Computed values

| Crystal | Symmetry | Case | Theory | Remark | Result | experimental value |
|---|---|---|---|---|---|---|
| GaAl2As3 | - | thin film exposing the (100) face, about 8 Å thick ({110} on the underlying cubic axes), with P for the outermost As | revPBE | - | computed smallest direct gap 1.619 eV | - |
| PtGa | - | (110) film, about 10 Å thick, with Al for the outermost Ga | PBEsol | - | mean distance to the nearest neighbour 2.512 Å; height between the outermost atoms 9.531 Å; distance from a replaced site to the nearest atom of the rest of the film 2.476 Å | - |
| Hf2ZrS2Se4 | - | scandium dopant on a hafnium site (next to 1 S and 5 Se) in a sheet, 1 in 6 | PBE | - | work function 6.13 eV | - |
| SnGeSeTe | Pmn21 | Sb substituting for Te, 25% Sb | rev-vdW-DF2 | - | lattice constant a 4.138 Å; lattice constant b 11.85 Å; lattice constant c 4.584 Å; mean distance from the doped site to its 6 nearest neighbours 3.095 Å; change in volume per atom 0.419 % | - |
| LiMg7 | P-6m2, #187 | zirconium dopant on a lithium site, 25% Zr | PBE | - | density of states within about 0.4 eV of the Fermi level 0.456 states/eV per atom | - |
| Al8P3As5 | Cm | neutral Al vacancy (site 5 of 8), 32-atom cell | PBE+D3(BJ) | doubtful: the moment doesn't fit the electron count, so bands are partly filled on this k-mesh | net spin moment of the cell 1.122 μB; largest spin moment on one atom 0.144 μB | - |
| Sn3Ge2SiN8 | Pm, #6 | sulfur dopant on a nitrogen site (site 1 of 8), 12.5% S | r2SCAN | - | lattice constant a 8.773 Å; lattice constant b 3.210 Å; lattice constant c 8.931 Å; mean distance from the doped site to its 3 nearest neighbours 2.359 Å; change in volume per atom 12.34 % | - |
| Cd3Zn2S3Se2 | R3m, #160 | - | PET-OMAD-S (machine-learned potential) | - | bulk modulus 61 GPa | - |
| YGa2Al3N6 | Cm, #8 | - | PBE | - | lattice constant a 11.84 Å; lattice constant b 3.261 Å; lattice constant c 7.766 Å | - |
| Ti4CN(100) slab | Cmmm, #65 | 7.1 Å film | r2SCAN | - | density of states within about 0.2 eV of the Fermi level 0.949 states/eV per atom | - |
| HfTaRu2O8 | C2/m, #12 | - | HSE06 | - | largest spin moment on one atom 1.211 μB | - |
| VTaC2 | R-3m, #166 | tungsten dopant on a tantalum site, 1 in 7 | PBE | - | substitution energy 1.49 eV | - |
| CdHgSeTe | P3m1, #156 | gallium dopant on a cadmium site, 1 in 9 | PBEsol | - | lattice constant a 4.470 Å; lattice constant c 7.259 Å; mean distance from the doped site to its 4 nearest neighbours 2.595 Å; change in volume per atom -0.270 % | - |
| Ga2Al3As5 | Cm, #8 | - | r2SCAN | - | volume 22.8 Å³ per atom | - |
| Zr2Se3S | Cm, #8 | two-dimensional (2D) nanosheet, 1 layer | HSE06 | doubtful | electron affinity 5.07 eV | - |
| wurtzite cadmium monosulfide(10-10) slab | P6_3mc, #186 | 14.6 Å film | HSE06@PBE | - | computed smallest direct gap 2.201 eV | bulk CdS (wurtzite, P63mc): band gap 2.42 eV (at Γ) |
| MgHgS2 | R3m, #160 | neutral sulfur vacancy defect (next to 3 Hg and 1 Mg), 28-atom cell, from the pure elements | vdW-DF-C09 | doubtful: it includes the strain energy of another functional's geometry | formation energy 2.29 eV | - |
| HfZrN2 | P-6m2, #187 | neutral hafnium vacancy defect, 36-atom cell | r2SCAN | - | mean outward shift of the defect site's first shell of neighbours 0.122 Å; largest shift of a host atom 0.126 Å | - |
| 3C-SiC | F-43m | - | MACE-MPA-0 (machine-learned potential) | - | volume 10.6 Å³ per atom | volume 10.35 Å³/atom (diffraction) |
| Y6GaC2Pb | P4/mmm, #123 | - | PET-OMAD-S (machine-learned potential) | - | bulk modulus 78 GPa | - |
| Ru4CoNiAl6 | Cmmm, #65 | neutral aluminum vacancy defect (8-fold site), 36-atom cell | PBEsol | - | mean outward shift of the defect site's first shell of neighbours -0.074 Å; largest shift of a host atom 0.133 Å | - |
| La4HfTi3O14 | R-3m, #166 | - | r2SCAN | - | hole mass (harmonic mean over directions) 0.693 m_e; energy of mixing from La2Ti2O7 and La2Hf2O7 in the Fd-3m structure 2.185 meV/atom | - |
| TiSn2S3Se3 | P3m1, #156 | neutral antisite sulfur on the tin sublattice (site 1 of 2), 36-atom cell | HSE03 | - | computed widest gap near the Fermi level 0.783 eV; computed gap between filled and empty levels 0.783 eV | - |
| TiMoN2 | P-3m1, #164 | - | PBEsol | - | lowest optical phonon at the zone centre (negative if imaginary) 233.8 cm⁻¹ | - |
| HfSe2 (hafnium(IV) selenide) | - | two-dimensional (2D) nanosheet | PBE | - | electron affinity 4.94 eV | - |
| ZnSeO4 | P2/c | (001) surface, 7.2 Å film | HSE06@PBE | doubtful: the cells may differ in a second way, such as a distortion that only some of them made, so their differences needn't come from the stated change | electron affinity 5.54 eV | - |
| CuPt-ordered GaAlAs2(11-20) slab | - | 8.1 Å film | LDA | doubtful: it includes the strain energy of another functional's geometry | surface energy 0.83 J/m² | - |
| C14 CaMg2 | - | neutral magnesium vacancy defect (6-fold site), 36-atom cell | WC | - | density of states within about 0.4 eV of the Fermi level 0.677 states/eV per atom | - |
| Si7C | P-43m, #215 | - | Tersoff (force field) | - | volume 16.9 Å³ per atom | - |
| Pb3Si2C3 | - | sheet | r2SCAN | - | density of states within about 0.4 eV of the Fermi level 0.194 states/eV per atom | - |
| Pb4CdSnTe6 | P-3m1, #164 | antimony dopant on a lead site (site 2 of 2), 1 in 12 | PBE | - | lattice constant a 4.587 Å; mean distance from the doped site to its 6 nearest neighbours 3.156 Å; change in volume per atom 0.524 % | - |
| SnSiO4(010) slab | Cmmm, #65 | 12.9 Å film | PBE0@PBE | - | computed band gap 3.99 eV | - |